Crystal  Symmetry  System  Theory  Remark  Result  experiment
C18H10Cl2N2O4  P2_1/c, #14  -  rVV10  -  heat of formation -0.26 eV atom⁻¹  -
CoAu7Si2 (cobalt gold silicide)  I4/mmm, #139  -  PBEsol  -  magnetization M 0.19 μ_B/atom  -
ordered Pd5AuSe0.5S0.5  I4/mmm, #139  uniaxial strain ∥ [001]: -1%  vdW-DF2  -  N(E) within ~0.4 eV of E_F 0.640 states/eV per atom  -
Fe2V2O7  C2/c  -  HSE06  doubtful  computed VBM–CBM gap 2.09 eV  -
Co5PbGe (cobalt lead germanide)  P4/mmm, #123  -  r2SCAN  doubtful: the cell isn't fully relaxed  mean atomic volume 13.9 A^3/atom  -
HfTa3C4  C2/m  -  r2SCAN  -  average distance from the Hf site to its 6 nearest neighbors 2.278 Å  -
O3-NaCoO2  R-3m, #166  uniaxial strain ∥ [1-100]: +1%  HSE03  -  computed VBM–CBM gap 3.68 eV  -
Mo4NiGaC2 (molybdenum nickel gallium carbide)  P-6m2, #187  in the unit cell of V4NiGaC2  r2SCAN  -  N(E) within ~0.2 eV of E_F 0.804 states/eV per atom  -
NaLaZr2O6 (sodium lanthanum zirconium oxide)  P4/mmm, #123  -  SevenNet-l3i5 (machine-learned potential)  -  mean atomic volume 14.4 A^3/atom  -
LaCl3 (lanthanum chloride)  P6_3/mmc, #194  -  revM06  -  computed direct gap E_g,dir 7.039 eV  LaCl3 (P63/m): band gap 7.0 eV
Ti2Ru7  Fmmm  -  PBEsol  without LO-TO splitting  maximum zone-center phonon frequency (no LO-TO splitting) 369 cm⁻¹  -
Ni7GeAs2  I4/mmm, #139  -  SCAN  -  mean atomic volume 12.1 A^3/atom  -
LiHfIrSi  F-43m  -  TPSS  -  CBM effective mass 0.49 mₑ  -
CsAgAu2Se2 (cesium silver gold selenide)  C2/c, #15  -  PBEsol  -  harmonic mean of the directional hole effective masses 0.420 mₑ; energy measured from that of the C2/m ordering with an unlike-pair fraction of 67% 1.493 meV per atom  -
Tl4MoS4 (thallium molybdenum sulfide)  P-43m, #215  -  MACE-MPA-0 (machine-learned potential)  -  longitudinal wave velocity of the polycrystalline aggregate 1.658 km/s; transverse sound velocity v_t of the polycrystalline aggregate 0.451 km/s; Debye temperature derived from elastic moduli 49.64 K  -
intermetallic CaCu2Al  R-3m, #166  -  HSE06  -  N(E) within ~0.2 eV of E_F 0.352 states/eV per atom; mean Fermi speed 8.932 10⁵ m/s; VRH shear modulus G 32.48 GPa; E_VRH 81.48 GPa; elastic constant C11 147.9 GPa; elastic constant C12 45.47 GPa  -
YPd4Cu2Ga  R-3m  -  HSE06  -  computed VBM–CBM gap 0.00 eV  -
intermetallic W2CoPtNi2  P4mm, #99  -  LAK  doubtful: it includes the strain energy of another functional's geometry  heat of formation 0.13 eV atom⁻¹  -
SrFeBi2O6 (strontium iron bismuth oxide)  R3, #146  uniaxial strain ∥ [0001]: +3%  HSE06  -  computed VBM–CBM gap 0.30 eV  -
K2Li4SbAs  Pmm2  +1.5% biaxial strain in the (001) plane  HSE06  -  mean atomic volume 25.9 A^3/atom  -
Tl3SeO3F3  R3m  -  AK13  doubtful  harmonic mean of the directional hole effective masses 2.921 mₑ  -
intermetallic BaAg2ZnPb  Imm2, #44  -  WC  doubtful: it includes the strain energy of another functional's geometry  heat of formation -0.23 eV atom⁻¹  -
LaPtAu2  C2/c  +0.8% uniaxial strain along [100]  r2SCAN  -  mean atomic volume 21.7 A^3/atom  -
Ca2Al2Te5 (calcium aluminum telluride)  P-3m1, #164  +0.8% biaxial strain parallel to (0001)  HSE06+D3  -  lattice parameter along the a axis 4.363 Å; c-axis lattice parameter 18.19 Å; density 4.275 g/cm^3; average nearest-neighbour interatomic distance 2.757 Å; shortest bond length from Te to its first coordination sphere 2.503 Å; maximum distance from Te to its first-shell neighbors 3.145 Å  -